Simulation summary

According to rigid-ion Morse (force field), scheelite ZrGeO4 (-0.75% equibiaxial strain in (001)) (remark: without LO-TO splitting) has a top optical phonon of 922 cm⁻¹. As measured, unstrained ZrGeO4 (I41/a) has a highest zone-centre phonon of 802 cm⁻¹ (powder, Raman spectroscopy). According to PET-OMAD-S (machine-learned potential), rhombohedral SnHf2C (R3m, no. 160) (remark: without LO-TO splitting) has a top optical phonon of 584 cm⁻¹. According to GGA-PBEsol, FrK2I2Br (Cm) (remark: without LO-TO splitting) has a top optical phonon of 132 cm⁻¹. At the MACE-MPA-0 (machine-learned potential) level, tetragonal Li8Cr (I4/mmm, no. 139) (remark: doubtful: it relaxed to a cell whose proportions differ from the given one's by over 8%; without LO-TO splitting) shows a top optical phonon of 303 cm⁻¹.